First-principles data

formula & space group & case & theory & remark & result & lab value \\
\hline
Nb$_2$WMoS$_8$ & P3m1 & - & PBE+D3(BJ) & - & V/N 18 A^3/atom & - \\
Hf$_2$ZrTi$_2$N$_5$ & I4/mmm & -0.75% biaxial strain parallel to (001) & PBEsol & - & lattice parameter a 3.098 angstrom; length of lattice vector c 22.13 angstrom; ρ$_{calc}$ 9.601 g cm⁻³; average nearest-neighbor distance 2.170 angstrom; minimum first-shell distance around N 2.139 angstrom; largest N–ligand distance in the first coordination shell 2.310 angstrom & - \\
Sc$_3$Si$_2$N$_3$O$_4$ & I$\bar{4}$m2 & pressure: 7.5 GPa & r2SCAN & - & lattice parameter a 3.465 angstrom; length of lattice vector c 18.40 angstrom; ρ$_{calc}$ 4.465 g cm⁻³; average nearest-neighbor distance 1.898 angstrom; minimum first-shell distance around Sc 2.027 angstrom; largest Sc–ligand distance in the first coordination shell 2.673 angstrom & - \\
Al$_3$As$_2$Sb & I$\bar{4}$m2 & - & HSE06@PBE & - & calculated E$_g$ (direct) 1.888 eV & - \\
Mg$_3$CdS$_4$ & P$\bar{4}$3m & -4.5% biaxial strain parallel to (111) & PBEsol & - & calculated band-gap energy 2.5 eV & - \\
WMo$_4$ & I4/mmm & - & PBE & - & lattice parameter a 2.649 angstrom; length of lattice vector c 23.15 angstrom; ρ$_{calc}$ 11.60 g cm⁻³; average nearest-neighbor distance 2.649 angstrom & - \\
MgMnO$_2$ & R$\bar{3}$m & - & PBE & not the ground state & largest on-site spin moment 4.444 μ_B & - \\
Ti$_2$VCN$_2$ & C2/m & -0.5% biaxial strain parallel to (100) & GFN1-xTB (tight binding) & - & ΔE vs. the undeformed cell 0.293 meV per atom; mean biaxial stress (tension positive) -2.155 GPa & - \\
CsSrBr$_3$ & Pnma & [010] axis strained uniaxially by -0.75% & PBEsol & - & electron effective mass m* 0.34 mₑ & - \\
V$_2$WMoS$_8$ & Pmm2 & - & PBE+D3(BJ) & - & ΔH$_f$ -1.0 eV/atom & - \\
Hf$_2$ZrS$_5$Se & P3m1 & -1.5% biaxial strain parallel to (0001) & PBE+D3(BJ) & - & ΔE vs. the undeformed cell 5.487 meV per atom; mean biaxial stress (tension positive) -2.575 GPa & - \\
GaAlAsP & Pm & [010] axis strained uniaxially by -1.5% & optB88-vdW & - & electron effective mass m* 0.31 mₑ & - \\
Al2PAs & P3m1 & - & LDA & - & ρ$_{calc}$ 3.118 g cm⁻³; average nearest-neighbor distance 2.382 angstrom; lattice parameter a 3.910 angstrom; length of lattice vector c 6.429 angstrom; average of the 4 shortest interatomic distances from the Al site 2.400 angstrom & - \\
Ti$_2$CrMoAl$_{12}$ & P4/mmm & - & PBEsol & - & ΔH$_f$ -0.3 eV/atom & - \\
Fe$_3$Co$_{10}$Pt & P3m1 & -2% biaxial strain parallel to (0001) & PBEsol & - & strain perpendicular to the (0001) plane 1.141 % & - \\
SiO$_2$ & I4$_1$/amd & - & PET-OMat-S (machine-learned potential) & - & V/N 9 A^3/atom & SiO2 (P3221): volume 12.57 Å³/atom (diffraction) \\
ScTaO4 & Cmmm & on the lattice of YTaO4 & PBEsol & without LO-TO splitting & highest phonon wavenumber at q = 0 (without LO–TO splitting) 705 cm-1 & - \\
CrN & P6$_3$mc & lattice parameters set to MoN values & r2SCAN & doubtful & near-Fermi-level density of states (DOS, window half-width ≈ 0.4 eV) 0.675 states/eV per atom & - \\
Ag$_3$Cu$_3$Sn$_2$ & Pmm2 & - & PET-MAD-S 1.6 (machine-learned potential) & - & lowest Γ-point phonon frequency excluding acoustic modes (imaginary reported as negative) 46.06 cm-1 & - \\
LaYAl$_2$O$_6$ & P4/mmm & - & PW91 & - & ΔH$_f$ -3.4 eV/atom & - \\
TiSnTe & P3m1 & - & PBEsol & - & V/N 23 A^3/atom & - \\
BaSrF$_2$Cl$_2$ & Imma & - & PBE & - & calculated E$_g$ (direct) 5.692 eV & - \\
Ta3NbC4 & Pm-3m & +0.8% biaxial strain in the (001) plane & r2SCAN & - & calculated band-gap energy 0.0 eV & - \\
GaAlNP & Cm & -1% biaxial strain parallel to (010) & PBEsol & - & largest Ga–ligand distance in the first coordination shell 2.253 angstrom; strain perpendicular to the (010) plane 0.652 % & - \\
VCoSi & F$\bar{4}$3m & - & PBEsol & - & V/N 13 A^3/atom & VCoSi (Pnma): volume 12.23 Å³/atom (293 K, diffraction) \\
PbTi$_2$HfO$_6$ & R32 & - & PBE & - & near-Fermi-level density of states (DOS, window half-width ≈ 0.2 eV) 0.448 states/eV per atom; spin polarization near the Fermi level 52.55 %; largest on-site spin moment 0.673 μ_B & - \\
Li$_3$Te$_4$TaO$_{12}$ & P1 & - & PBE & - & V/N 15 A^3/atom & - \\
PbSnO$_3$ & R3m & - & WC & - & calculated band-gap energy 0.7 eV & PbSnO3 (Fd-3m): band gap 2.8 eV (powder, UV-vis diffuse reflectance) \\
hcp Cu & P6$_3$/mmc & +1% biaxial strain parallel to (11$\bar{2}$0) & MACE-MPA-0 (machine-learned potential) & - & ΔE vs. the undeformed cell 1.521 meV per atom; mean biaxial stress (tension positive) 2.036 GPa & - \\
Mg3Hf2O7 & Cmc21 & +4.5% biaxial strain in the (001) plane & r2SCAN & - & electron effective mass m* 0.43 mₑ & - \\
Ti$_4$CN$_3$ & R$\bar{3}$m & +0.75% biaxial strain parallel to (0001) & PBEsol & - & strain perpendicular to the (0001) plane -0.471 % & - \\
rock salt HfN & Fm$\bar{3}$m & - & PBEsol & - & near-Fermi-level density of states (DOS, window half-width ≈ 0.2 eV) 0.312 states/eV per atom; mean Fermi speed 10.72 10⁵ m/s & - \\